First-principles data

compound; space group; case; theory; remark; result; lab value
HfZn2Al(101) slab; P4/mmm, no. 123; -; PBEsol; -; surface energy 2.05 J/m²; -
Sm3Pd7Ga4; Immm; -; r2SCAN; -; "density 9.51 g/cm³; energy above competing phases 28 meV/atom; states at Fermi level 0.33 per eV per atom"; -
Bi4O7; P-1; -; DD-RSH-CAM with spin-orbit coupling; -; calculated band gap 2.68 eV; band gap = 1.82 eV (powder, UV-vis diffuse reflectance)
SrNiGe(100) slab; Pnma, no. 62; spin polarization neglected; r2SCAN; -; work function 3.03 eV; -
Zr2AgCd; P4mm, no. 99; -; r2SCAN; -; "density 7.93 g/cm³; energy above competing phases 12 meV/atom; cohesive energy 3.95 eV/atom; states at Fermi level 0.54 per eV per atom"; -
cubic indium germanate; -; -; a search for surface states (r²SCAN); -; "calculated reach of empty surface states into the gap 0.00 eV; calculated reach of filled surface states into the gap 0.33 eV; calculated part of the gap that surface states fill 0.33 eV"; -
LaNiI; P6_3/mmc, no. 194; -; r²SCAN+rVV10; -; energy of formation -0.95 eV per atom; -
orthorhombic gadolinium aluminate; -; -; r2SCAN; -; bulk modulus 203 GPa; bulk modulus = 203 GPa
L21 CuAuZn2(110) slab; -; -; r2SCAN; on (110), O next to Cu and Zn, H to Au, Cu and Zn; energy of H2O's fragments side by side in r2SCAN -0.37 eV; -
Ti2TcOs(211) slab; Fm-3m, no. 225; -; r²SCAN+rVV10; -; work function 4.10 eV; -
ZrMoO4; P2/c, no. 13; -; r²SCAN+U+rVV10; -; bulk modulus 212 GPa; -
OsSb(21-30) slab; P6_3/mmc, no. 194; -; r2SCAN; -; work function 4.90 eV; -
Hf3ZrN(010) slab; Pmn2_1, no. 31; -; r2SCAN; on (010), next to Hf and Zr; energy of H2's fragments side by side in r2SCAN -2.24 eV; -
CaSi2B2O8; Pnma, no. 62; -; r2SCAN; -; "density 2.99 g/cm³; energy above competing phases -13 meV/atom; cohesive energy 6.57 eV/atom"; density = 3 g/cm³ (danburite, 298 K, specific gravity)
Tl24PbZn7Cl40; I-4m2; -; HSEsol; -; "calculated band gap with spin-orbit coupling 3.23 eV; density 5.80 g/cm³; energy above competing phases 15 meV/atom"; -
2H-BaNiO3; P63/mmc; -; r²SCAN+rVV10; -; net moment 0.00 μB per atom; -
BaCa7Ti8O24; I-4m2; -; HSE06; -; net moment 0.00 μB per atom; -
Mg2BN2Br(22-1) slab; C2/c, no. 15; -; r2SCAN; -; surface energy 0.69 J/m²; -
2H-strontium nickelate; -; -; HSE06; -; volume 11.9 Å³ per atom; -
PrMg2Ni9; R-3m, no. 166; -; r2SCAN; 4f moments left out; net moment 0.27 μB per atom; -
Sc3GaO6; Ia-3, no. 206; -; r²SCAN+rVV10; -; "density 4.41 g/cm³; energy above competing phases 46 meV/atom; cohesive energy 6.71 eV/atom"; -
ZrTiAs; I4/mmm, no. 139; -; r2SCAN; -; volume 17.7 Å³ per atom; -
Dy2PbN; P6_3/mmc, no. 194; -; HSE06; 4f levels left out; calculated band gap 0.00 eV; -
Sr15ZnIn16O40; P1, no. 1; -; r²SCANh; -; "calculated band gap with spin-orbit coupling 2.09 eV; density 5.80 g/cm³; energy above competing phases 68 meV/atom"; -
Sc3ZrO6; P2_1/m, no. 11; -; r2SCAN; -; "density 4.83 g/cm³; energy above competing phases 70 meV/atom; cohesive energy 7.16 eV/atom; states at Fermi level 0.06 per eV per atom"; -
Pb15CdTe16(211) slab; Im-3m, no. 229; -; r2SCAN; -; surface energy 0.34 J/m²; -
La4Ge7(110) slab; C222_1, no. 20; -; r2SCAN; on the second side of (110), with the saddle 0.03 eV below the gas; barrier to splitting gaseous NH3 in r2SCAN 0.00 eV; -
PrY3Bi8Ta4O28; P2/m, no. 10; -; r2SCAN; -; energy of formation -2.45 eV per atom; -
Lu2Ni2GaGe3; Amm2, no. 38; -; r2SCAN; -; "elongation of the equilibrium shape 1.22; flatness of the equilibrium shape 1.01; mean surface energy of the equilibrium shape 1.258 J/m²; formation energy of a 5 nm particle -0.491 eV per atom; sphericity of the equilibrium shape 0.94"; -
La8Pt17Sb14(101) slab; I4cm, no. 108; -; r2SCAN; -; adsorption energy of whole H2S in r2SCAN -0.84 eV; -
ordered ZnSiAs0.5P1.5; C2, no. 5; -; r²SCAN, harmonic; -; "lowest optical phonon at Γ (negative if imaginary) by r2SCAN 100 cm⁻¹; highest phonon at Γ without the LO shift by r2SCAN 484 cm⁻¹; lowest phonon among the waves that double the cell (negative if imaginary) by r2SCAN 77 cm⁻¹; most imaginary phonon (negative, or 0 if there is none) by r2SCAN 0 cm⁻¹; top of the phonon spectrum by r2SCAN 505 cm⁻¹; mean phonon frequency by r2SCAN 270 cm⁻¹"; -
umangite (Cu3Se2); -; -; r²SCAN+rVV10; -; energy of formation -0.18 eV per atom; formation enthalpy = -96.8 kJ/mol (298.15 K, mean of direct synthesis calorimetry and electrochemical cell results)